DFT results

As measured, unstrained SiC (8-layer polytype, P63mc) has a volume of 10.34 Å³/atom (diffraction). Calculations on 8H-SiC (space group P6₃mc, no. 186) (+1% biaxial strain in the (0001) plane) with Tersoff (force field) yield an average volume per atom of 10.3 Å^3/atom.